Formula, Space group, Case, observed, Functional, Volume [Å³/atom]
hafnium germanate, No. 88, pressurized to 20 GPa, HfGeO4 (I41/a) at ambient pressure: volume = 10.34 Å³/atom (diffraction), SevenNet-l3i5 (machine-learned potential), 9.8
KLaTi2O6, Amm2, -, -, SevenNet-l3i5 (machine-learned potential), 12.3
cubic arsenious oxide, -, -, volume = 16.98 Å³/atom (diffraction), r²SCAN+rVV10, 16.1
InGaAsBi, Pmm2, -2.4% biaxial strain in the (100) plane, -, DFT-PBE, 30.6
lithium metagallate, No. 123, under uniaxial strain of -0.8% in the [001] direction, unstrained LiGaO2 (Pna21): volume = 10.75 Å³/atom (diffraction), LAK, 8.5
Ge3Si5, No. 8, pressurized to 6 GPa, -, Tersoff (force field), 19.7
TaNbCN, No. 156, biaxially strained by +1.2% in the (0001) plane, -, PET-MAD-S 1.6 (machine-learned potential), 11.1
Al2AsSb, No. 160, biaxially strained by -1% in the (11-20) plane, -, PBEsol+D3(BJ), 25.3
SnSeN2S, No. 119, under uniaxial strain of +1% in the [110] direction, -, DFT-PBEsol, 15.5
TiNbN2, No. 10, biaxially strained by -0.8% in the (001) plane, -, PET-OMat-S (machine-learned potential), 10.3
WN2, P-6m2, +2% uniaxial strain along [1-100], unstrained WN2 (R-3m): volume = 13.18 Å³/atom (diffraction), DFT-PBEsol, 9.5
TiWO5, No. 31, -, -, DFT-PBE, 13.5